| Formula | Symmetry | Case | Theory | Remark | Result | experimental value |
|---|---|---|---|---|---|---|
| KNi2Se2 | I4/mmm | at 4 GPa | rev-vdW-DF2 | - | mean density of states in a window of roughly ±0.2 eV centred on E_F 1.044 states/eV per atom | - |
| Sr6Al4As5P3 | P1 | - | r²SCAN | - | crystal density 3.876 g cm⁻³; average nearest-neighbor distance 2.639 angstrom; lattice parameter a 6.779 angstrom; cell length b 8.476 angstrom; c lattice constant 8.491 angstrom; average distance from P to its 2 nearest neighbors 2.401 angstrom | - |
| HfPtCuIn | F-43m | - | PBEsol | - | volume per atom 16.7 A^3/atom | - |
| CsInO2 | R-3m | - | MACE-MPA-0 (machine-learned potential) | - | lowest zone-center optical phonon frequency (negative if imaginary) 56.53 cm-1 | - |
| CdZn7S7Se | P3m1 | - | rMS-RPBEl | - | calculated band gap 1.17 eV | - |
| Pt8Ni2ZnHg | I4/mmm | - | HSE06 | - | E_f -0.28 eV atom⁻¹ | - |
| vacancy-ordered double perovskite Cs2TeCl6 | - | - | r²SCAN | - | volume per atom 32.6 A^3/atom | volume 31.65 Å³/atom (diffraction) |
| half-Heusler TaIrGe | - | -1% biaxial strain parallel to (110) | PBEsol | - | energy relative to the unstrained structure 3.975 meV/atom; mean biaxial stress (tension positive) -3.671 GPa | - |
| In3Al2P2Sb3 | R3m | - | HSE06 | - | lowest zone-center optical phonon frequency (negative if imaginary) 29.12 cm-1 | - |
| VNi2 | Cmcm | - | SevenNet-0 (machine-learned potential) | - | lowest zone-center optical phonon frequency (negative if imaginary) 128.1 cm-1 | - |
| IrRh3In4 | Im-3m | - | PET-OMAD-S (machine-learned potential) | - | E_f -0.34 eV atom⁻¹ | - |
| Ga2BSb3 | Imm2 | - | optB88-vdW | - | lowest zone-center optical phonon frequency (negative if imaginary) 49.96 cm-1 | - |
| CoCu2In2 | P3m1 | on the lattice of CoAu2In2 | PBEsol | - | mean density of states in a window of roughly ±0.2 eV centred on E_F 0.906 states/eV per atom; spin polarisation near the Fermi level -49.22 %; largest on-site spin moment 1.061 μB | - |
| NaBaAgSnTeS3 | P1 | - | PBEsol | doubtful: the cell and its end members may not have kept one structure | mixing energy relative to NaBaAgSnS4 and NaBaAgSnTe4 in the I-4 structure 16.16 meV/atom | - |
| W8SiGe3 | P422 | - | MACE-MPA-0 (machine-learned potential) | - | volume per atom 14.7 A^3/atom | - |
| Be2SnPbPAs3 | P1 | - | HSE06 | - | mixing energy relative to Be2Sn2PAs3 and Be2Pb2PAs3 in the C2 structure 1.251 meV/atom | - |
| LaScO3 | R-3 | - | r²SCAN | - | ε_s 22.4 | LaScO3 (Pnma): static permittivity 30 (298 K) |
| SrRu2GeAs | I4mm | - | r2SCAN+SOC | - | mean density of states in a window of roughly ±0.2 eV centred on E_F 0.482 states/eV per atom | - |
| Na2YBiO4 | P2/m | - | HSE12 | without LO-TO splitting | highest phonon wavenumber at q = 0 (without LO–TO splitting) 497 cm-1 | - |
| Ta4NbW | C2/m | - | r2SCAN+D3(BJ) | - | volume per atom 17.4 A^3/atom | - |
| VHfS3Se | P3m1 | - | rVV10 | - | elastic stiffness constant C13 12.13 GPa; elastic stiffness constant C33 45.57 GPa; elastic stiffness constant C44 11.68 GPa; largest on-site spin moment 1.131 μB; ν_VRH 0.250 | - |
| Ba2SH2 | P-3m1 | - | SevenNet-0 (machine-learned potential) | - | E_f -1.17 eV atom⁻¹ | - |
| HfNiTi2Si4 | Pm | - | PET-OMat-S (machine-learned potential) | - | lowest zone-center optical phonon frequency (negative if imaginary) 93.53 cm-1 | - |
| Zn2PBr | I-42d | uniaxially strained by -1.5% along [001] | r2SCAN+D3(BJ)-ATM | - | ε_s 12.1 | - |
| Sc2HfNbGe2 | P-4m2 | lattice parameters set to Sc2TiNbGe2 values | HSE06 | - | mean density of states in a window of roughly ±0.2 eV centred on E_F 0.534 states/eV per atom | - |
| TiAgZn2 | Fm-3m | on the lattice of ZrAgZn2 | r²SCAN | without LO-TO splitting | highest phonon wavenumber at q = 0 (without LO–TO splitting) 201 cm-1 | - |
| CuAlF5 | Immm | - | r²SCAN | - | lowest zone-center optical phonon frequency (negative if imaginary) -51.78 cm-1 | - |
| YAgS2 | P212121 | - | HSE06 | - | volume per atom 22.3 A^3/atom | - |
| CuIn2 | Fm-3m | - | HSE06 | - | calculated band gap 0.00 eV | - |
| Sn2GeSi | Pmm2 | - | mBEEF | - | E_f 0.14 eV atom⁻¹ | - |
| AsOCl | P4/nmm | lattice parameters set to SbOCl values | HSE06+D3 | - | average nearest-neighbor distance 2.410 angstrom; mean As-site bond distance (CN = 4) 2.134 angstrom | - |
| Y2ScAl6 | P6/mmm | lattice parameters set to Y2ScGa6 values | LDA (VWN) | doubtful | mean density of states in a window of roughly ±0.2 eV centred on E_F 0.548 states/eV per atom | - |